DFT results

Formula & Space group & Method & Volume [A^3/atom] & experiment \\
\hline
Rh2PtIn & I4/mmm & GGA-PBEsol & 15 & - \\
Ba$_2$Cd & C2/m & GGA-PBEsol & 44 & Ba2Cd (I4/mmm): volume 46.23 Å³/atom (diffraction) \\
AuPd2In3 & P4/mmm & SG4 & 18 & - \\
MgSnF$_6$ & Fm-3m & optB88-vdW & 16 & - \\